Computed values

cubic Ca6Zn23 in Fm-3m by r2SCAN+rVV10 => atomic volume 17.4 Å3/atom
hexagonal Eu2Co2I in P63/mmc by DFT (r2SCAN) => atomic volume 25.5 Å3/atom
orthorhombic Ca2PbO4 (calcium orthoplumbate) in Pbam by DFT (r2SCAN) => atomic volume 13.8 Å3/atom [experiment: volume 13.73 Å³/atom (diffraction)]
tetragonal CdZnGe2As4 in I-4 by DFT (r2SCAN) => atomic volume 23.9 Å3/atom
orthorhombic Sc7As2Te2 in Imm2 by DFT (r2SCAN) => atomic volume 22.1 Å3/atom
tetragonal Rh5Ir3 in P4/mmm by DFT (r2SCAN) => atomic volume 13.9 Å3/atom
triclinic Mg7FeV8O16 in P-1 by hybrid DFT (HSE06) => atomic volume 9.6 Å3/atom
rhombohedral Cu3InO6 in R-3 by DFT (r2SCAN) => atomic volume 11.1 Å3/atom
monoclinic ZrNbO4F in Cc by DFT (r2SCAN) => atomic volume 12.8 Å3/atom
trigonal Hf3TaAl2C2 in P3m1 by DFT (r2SCAN) => atomic volume 15.9 Å3/atom
tetragonal BaCdCl4 in I41/a by r2SCAN+rVV10 => atomic volume 29.2 Å3/atom
rhombohedral ScIn2S4 in R-3m by rev-vdW-DF2 => atomic volume 24.2 Å3/atom